We ran GW (G0W0@LDA) on AlSe (C2/m, no. 12) and found that its computed E$_{g}$ (direct) is 3.158 eV. When cubic LaAlO$_{3}$ (under uniaxial strain of -0.8% in the [111] direction) is calculated with DFT (PBE), the computed E$_{g}$ (direct) is 3.575 eV. When unstrained LaAlO3 (perovskite, R-3c) is measured, the band gap is 5.6 eV. When CdTiN2 (R-3m) is calculated with HSEsol, the computed E$_{g}$ (direct) is 2.201 eV. When Pb$_{2}$ZrSnO$_{6}$ (P4/mmm, no. 123) is calculated with DFT (r2SCAN), the computed E$_{g}$ (direct) is 2.962 eV. When antifluorite Be$_{2}$C is calculated with GW (G0W0@PBE), the computed E$_{g}$ (direct) is 5.285 eV. We ran GW (G0W0@PBEsol) on 4H-SiC ((0001) in-plane biaxial strain of -4.5%) and found that its computed E$_{g}$ (direct) is 4.064 eV. Experiment gives unstrained SiC (3C, F-43m) a smallest direct gap of 6.0 eV (298 K). When Pb$_{3}$ZrTi$_{2}$O$_{9}$ (Cmm2, no. 35) is calculated with PBE+U, the computed E$_{g}$ (direct) is 2.933 eV. We ran DFT (PBE) on TiSiC$_{2}$ (P3m1, no. 156) ((0001) in-plane biaxial strain of -2%) and found that its computed E$_{g}$ (direct) is 0.894 eV. When LiBiO3 (R-3c) (+2% biaxial strain in the (0001) plane) is calculated with mBJ, the computed E$_{g}$ (direct) is 1.034 eV. Experimentally, unstrained LiBiO3 (Pccn) has an optical gap of 1.7 eV (diffuse reflectance). When 2H-SnS$_{2}$ is calculated with DFT-LDA, the computed E$_{g}$ (direct) is 1.468 eV. Measurements on it find a smallest direct gap of 2.88 eV (CdI2 type, single crystal, forbidden direct transitions, optical absorption). When SrLaGaO$_{4}$ (I4mm, no. 107) ((110) in-plane biaxial strain of +1.5%) is calculated with HSE06@PBE, the computed E$_{g}$ (direct) is 5.373 eV. When CdHgS$_{2}$ (Pmm2, no. 25) is calculated with PBE0@PBE, the computed E$_{g}$ (direct) is 1.734 eV. When Li$_{2}$BiNbO$_{6}$ (Amm2, no. 38) is calculated with r²SCAN0, the computed E$_{g}$ (direct) is 2.985 eV. We ran DFT (PBE) on La2ScAlO6 (P4/mmm) and found that its computed E$_{g}$ (direct) is 2.799 eV. When SnBi$_{2}$Sb$_{2}$Te$_{7}$ (P3m1, no. 156) is calculated with GLLB-SC, the computed E$_{g}$ (direct) is 0.438 eV. When HfSiO$_{4}$ (Cmmm, no. 65) ((100) in-plane biaxial strain of +1.2%) is calculated with HSE06@PBE, the computed E$_{g}$ (direct) is 3.755 eV. We ran PBEsol+D3 on LiAlH$_{4}$ (P-43m, no. 215) and found that its computed E$_{g}$ (direct) is 5.091 eV. When Sc$_{3}$In$_{2}$Al$_{3}$N$_{8}$ (Cm, no. 8) (Cm chemical order, 67% hetero-pairs) is calculated with DFT (PBEsol), the computed E$_{g}$ (direct) is 1.946 eV. When PbZnS2 (P-6m2) (on the lattice of SnZnS2) is calculated with DFT-LDA, the computed E$_{g}$ (direct) is 1.109 eV. We ran DFT-LDA on Ga4TeSe3 (P3m1) (-1% biaxial strain in the (0001) plane) and found that its computed E$_{g}$ (direct) is 0.461 eV. When Ga$_{5}$InP$_{6}$ (P3m1, no. 156) (using the Ga$_{5}$InAs$_{6}$ cell parameters) is calculated with r²SCAN+D3(BJ), the computed E$_{g}$ (direct) is 0.910 eV. We ran HSE06@PBE on LaBiGa$_{2}$O$_{6}$ (I-42m, no. 121) and found that its computed E$_{g}$ (direct) is 3.882 eV. We ran DFT (PBE) on Cu$_{2}$ZrWO$_{6}$ (R-3, no. 148) and found that its computed E$_{g}$ (direct) is 0.579 eV. When a nanosheet of Hf$_{2}$PtS$_{5}$Se (+2% in-plane uniaxial strain perpendicular to the shortest lattice vector) is calculated with BLYP, the computed E$_{g}$ (direct) is 1.211 eV. When Ba$_{2}$AlTaO$_{6}$ (Fm-3m, no. 225) is calculated with PBE0@PBE, the computed E$_{g}$ (direct) is 6.136 eV. When rock-salt BN is calculated with HSE06@PBE, the computed E$_{g}$ (direct) is 7.338 eV. Experimentally, BN (hexagonal (layered), P63/mmc) has a smallest direct gap of 6.42 eV (film, 300 K, photocurrent excitation spectroscopy). We ran HSE06@PBE on BaAl$_{2}$HfO$_{6}$ (R32, no. 155) and found that its computed E$_{g}$ (direct) is 5.072 eV. When MnPS$_{3}$ (C2/m, no. 12) (under uniaxial strain of -4.5% in the [100] direction) is calculated with DFT-LDA, the computed E$_{g}$ (direct) is 0.822 eV. In experiments on unstrained MnPS3 (monoclinic, C2/m), the band gap is 3.0 eV. When Ge3Si (P3m1) is calculated with DFT (PBE) (remark: doubtful: the gap is so narrow that the bands may be crossed or inverted), the computed E$_{g}$ (direct) is 0.057 eV. When HfZrTi$_{2}$O$_{8}$ (P2/m, no. 10) is calculated with DFT (PBE), the computed E$_{g}$ (direct) is 1.502 eV. When MgBr$_{2}$ (P6$_{3}$/mmc, no. 194) is calculated with vdW-DF-cx, the computed E$_{g}$ (direct) is 2.540 eV. When MgBr2 (P-3m1) is measured, the band gap is 8.2 eV. When W$_{2}$S$_{3}$Te (Imm2, no. 44) is calculated with r²SCAN+rVV10, the computed E$_{g}$ (direct) is 0.823 eV.